Calculated properties

formula	space group	system	theory	average volume per atom [Å³ per atom]	experiment
TaSiC2	Pmn21	-	DFT-r2SCAN	12.1	-
Ag2GeSiS4	Fmm2	-	PET-OMat-S (machine-learned potential)	22.1	-
SrCuAgGeS3Se	P1	at 2 GPa	DFT-PBEsol	20.4	-
Cd3ZnSSe2Te	Cm	uniaxial strain ε = +1% along [010]	Stillinger-Weber (force field)	27.1	-
ZnCuSr2	R3m	-	MACE-MPA-0 (machine-learned potential)	33.5	-
ZnTi4C2S	P-6m2	-	SG4	12.8	-
Rh7Ga	Fm-3m	+1.6% uniaxial strain along [001]	PET-MAD-S 1.6 (machine-learned potential)	13.8	-
Hg2Cd3SeTe4	R3m	(10-10) biaxial strain, ε = -1.6%	HISS	32.9	-
AuSr2O2Br	R-3m	-	PET-OMAD-S (machine-learned potential)	22.6	-
NbTa3Se8	R3m	-	r2SCAN+D3(BJ)	22.1	-
Li2GaVO4	I-4	-	DFT-HSE06	11.1	-
ZrAuZn4	P6/mmm	-0.8% biaxial strain in the (11-20) plane	DFT-PBEsol	15.5	-
Al2ScCNO	R-3m	uniaxial strain ε = -1.5% along [11-20]	SevenNet-l3i5+D3(BJ) (machine-learned potential)	10.9	-
SnMgCuAgTe4	I-4	uniaxial strain ε = -1% along [001]	DFT-r2SCAN	31.7	-
monoclinic WP2	-	-	DFT-PBEsol	14.4	volume = 14.60 Å³/atom (diffraction)
TaK2RbSe4	I-42m	-	N12	37.5	-
Co2NbB2	Fmmm	-	DFT (LDA)	9.3	-
Pb6S3SeTe2	C2/m	-	DFT-PBEsol	28.6	-
ZnHgCd2S4	Pmm2	-	OFR2	23.6	-
full-Heusler SnCo2Mn	-	(001) biaxial strain, ε = +1.5%	DFT (LDA)	12.6	unstrained SnCo2Mn (Fm-3m): volume = 13.57 Å³/atom (diffraction)
Bi4Sr3BaCs4	I-42m	(001) biaxial strain, ε = +0.8%	PET-OMat-S (machine-learned potential)	53.5	-
Mo2W2Si7Ge	I4mm	-	AM05	13.4	-
Ga2In3As4Sb	R3m	(0001) biaxial strain, ε = -1%	r2SCAN+D3(BJ)-ATM	26.8	-
antifluorite Mg2Si	-	uniaxial strain ε = +1.2% along [001]	r2SCAN+rVV10	21.2	unstrained Mg2Si (Fm-3m): volume = 21.22 Å³/atom (diffraction)